Calculated properties

At the HSE06@PBE level, GeSi2 (Imm2) ((001) plane strained biaxially by +1.6%, remaining dimensions unchanged) shows a computed minimum direct band gap of 1.642 eV.

In the lab, unstrained CdGa2O4 (Fd-3m) shows a band gap of 3.5 eV (powder, diffuse reflectance). According to PBE+D3(BJ), CdGa2O4 spinel ((001) plane strained biaxially by +1%, remaining dimensions unchanged) has a computed minimum direct band gap of 1.784 eV.